DFT results

## MnNi2Cd (Fm-3m, No. 225)
DFT-r2SCAN results
density: 8.74 g/cm³
energy above competing phases: 111 meV/atom
cohesive energy: 3.47 eV/atom
states at Fermi level: 0.26 per eV per atom

## CsAuTe (Pmma)
DFT-PBE results
density: 5.58 g/cm³
energy above competing phases: -54 meV/atom
cohesive energy: 2.79 eV/atom

## Na2Ta3W6H10 (I4/mmm, No. 139)
DFT-r2SCAN results
net magnetic moment: 0.0 μB per atom

## Cs2Co3S4 (Ibam, No. 72)
DFT-r2SCAN results
computed band gap: 0.7 eV

## La2MgCu2 (P4/mbm, No. 127)
DFT-r2SCAN results
bulk modulus: 52 GPa

## CaTm2O4 (Pnma)
DFT-HSE06 results
volume: 13 Å³ per atom

## P2S6Br2 (C2, No. 5)
r²SCAN+D4 results
density: 2.12 g/cm³
energy above competing phases: 32 meV/atom

## Sr2NiSbO6 (I4/m, No. 87)
r²SCAN+U results
density: 6.17 g/cm³
energy above competing phases: 37 meV/atom

## CoF3 (Ccce, No. 68)
r²SCAN+U results
net magnetic moment: 0.0 μB per atom

## Co5S4Br2 (P-3m1, No. 164)
r²SCAN+rVV10 results
formation energy: -0.4 eV per atom

## LiReO4 (F-43m)
r²SCAN+U results
volume: 25 Å³ per atom
lab value: LiReO4 (P-1): volume 14.47 Å³/atom (diffraction)

## Tl4SiS4 (Cc, No. 9)
DFT-PBE results
volume: 30 Å³ per atom

## PtAuAl3 (P3m1, No. 156)
r²SCAN+rVV10 results
volume: 17 Å³ per atom

## Rb3Cu4F12 (I4mm, No. 107)
DFT-r2SCAN results
density: 4.70 g/cm³
energy above competing phases: 96 meV/atom
cohesive energy: 3.65 eV/atom
states at Fermi level: 0.10 per eV per atom

## K2Se3 (Cmc21, No. 36)
DFT-r2SCAN results
net magnetic moment: 0.0 μB per atom

## CeMg2Si2 (P4/mmm)
DFT-r2SCAN results
largest atomic moment: 0.90 μB
magnetisation: 0.11 T
size of the spin polarisation at Fermi level: 61 %
lead of parallel spins over the best other order: -18 meV per magnetic atom